Calculated properties

Experiment gives unstrained CrSb2 (Pnnm) a volume of 22.59 Å³/atom (diffraction). PBEsol gives CrSb2 (Pnn2) (-3.6% uniaxial strain along [010]) a volume per atom of 22 A^3/atom.
PBEsol gives rhombohedral C2Si3 (#160) a calculated bandgap of 0.0 eV.
In the lab, unstrained Ba4OSb2 (I4/mmm) shows a volume of 33.55 Å³/atom (diffraction). MACE-MPA-0 (machine-learned potential) predicts that anti-Ruddlesden-Popper Ba4OSb2 (#139) ([110] axis strained uniaxially by +3%) has a volume per atom of 38 A^3/atom.
PBEsol predicts that Fe2PtNi9 (Cmmm) (-0.8% uniaxial strain along [100]) has a DOS near EF (about ±0.4 eV) of 1.099 states/eV per atom, a spin polarisation in the vicinity of the Fermi level of -49.45 %, a max. atomic spin moment ms of 2.810 Bohr magnetons, a ΔE vs. the undeformed cell of 0.657 meV per atom and a uniaxial stress σ (positive in tension) of -2.204 GPa.
r2SCAN+rVV10 gives rhombohedral Al2SSe (#160) (at a pressure of 1.5 GPa) a conduction-band effective mass of 0.47 m_e.
PBEsol predicts that tetragonal yttrium gold copper antimonide Y2AuCuSb4 (#115) (+2% (001) biaxial strain) has a volume per atom of 23 A^3/atom.
PBEsol gives monoclinic Ge2Si2Ti3Zr (#6) ((001) plane strained biaxially by -1.5%, remaining dimensions unchanged) a calculated bandgap of 0.0 eV.
PBEsol gives trigonal C4HfNbSi2 (#156) ([0001] axis strained uniaxially by +1.5%) a calculated bandgap of 0.0 eV.
HSE06 predicts that rhombohedral magnesium zinc tin oxide MgZnSn2O6 (#146) has a calculated bandgap of 3.9 eV.
As measured, unstrained CuO (C2/c) has a shear modulus of 47 GPa (polycrystal, measured elastic data extrapolated to full density), a Young's modulus of 125 GPa (polycrystal, measured elastic data extrapolated to full density) and a Poisson's ratio of 0.31 (polycrystal, measured elastic data extrapolated to full density). PET-OMat-S (machine-learned potential) gives CuO (Fm-3m) (on the lattice of NiO) a Hill shear modulus of 12.97 GPa, an E_Hill of 37.89 GPa, a c11 of 172.4 GPa, a c12 of 155.9 GPa, a c44 of 17.60 GPa and a ν (Hill average) of 0.461.
Stillinger-Weber (force field) predicts that a 2D form of SeTeW (uniaxially strained by +2.25% along a shortest lattice vector, transverse dimensions unchanged) has a lowest zone-centre optic mode frequency (negative when imaginary) of 130.2 cm^-1.
Experiment gives unstrained GeTe (R3m) a highest zone-centre phonon of 123 cm⁻¹ (Raman). r2SCAN predicts that alpha-germanium telluride (-1.6% (11-20) biaxial strain) (remark: without LO-TO splitting) has a highest-frequency Γ mode without LO–TO splitting of 154 cm^-1.
PBE gives hexagonal silver cobalt oxide (#194) a lattice parameter a of 2.892 Å, a unit-cell edge length c of 24.81 Å, a density ρ of 7.346 g/cm3 and a mean NN distance of 1.979 Å.
PET-OMat-S (machine-learned potential) predicts that tetragonal ruthenium bismuth phosphide Ru4BiP (#99) has a lowest zone-centre optic mode frequency (negative when imaginary) of 61.19 cm^-1.
PBE gives monoclinic GeN8Si4Sn (#6) (-1% (001) biaxial strain) a ΔE vs. the undeformed cell of 2.579 meV per atom and a mean in-plane normal stress in the tension-positive convention of -3.350 GPa.
HSEsol predicts that hexagonal molybdenum rhenium telluride MoReTe4 (#187) has a net magnetization of 0.2 μB/atom.
r2SCAN+rVV10 gives monoclinic tantalum platinum selenide TaPtSe4 (#10) (at a pressure of 2 GPa) a calculated bandgap of 0.0 eV.
PBEsol predicts that tetragonal potassium magnesium phosphide KMgP (#129) has a lowest zone-centre optic mode frequency (negative when imaginary) of 107.5 cm^-1.
PBE predicts that L12 Pd3Fe (Pm-3m) (remark: without LO-TO splitting) has a highest-frequency Γ mode without LO–TO splitting of 209 cm^-1.
rev-vdW-DF2 predicts that rhombohedral C6GeSi7 (#160) (at a pressure of 3 GPa) has a DOS near EF (about ±0.4 eV) of 0.124 states/eV per atom.
LDA predicts that WC-type niobium nitride has a DOS near EF (about ±0.2 eV) of 0.123 states/eV per atom and a relative energy (rocksalt phase = 0) of -159.8 meV per atom.
non-SCC DFTB (tight binding) predicts that 3C-silicon carbide (#216) has a relative energy vs. the R3m polymorph of -4.60 meV per atom.
r2SCAN predicts that wurtzite gallium antimonide (#186) (+1% (10-10) biaxial strain) has a ΔE vs. the undeformed cell of 2.052 meV per atom and a mean in-plane normal stress in the tension-positive convention of 1.169 GPa.
r2SCAN+D3(BJ) predicts that monoclinic PdPtS2Te2 (#6) ((001) plane strained biaxially by +1.6%, remaining dimensions unchanged) has a DOS near EF (about ±0.2 eV) of 0.314 states/eV per atom, a ΔE vs. the undeformed cell of 12.27 meV per atom and a mean in-plane normal stress in the tension-positive convention of 2.415 GPa.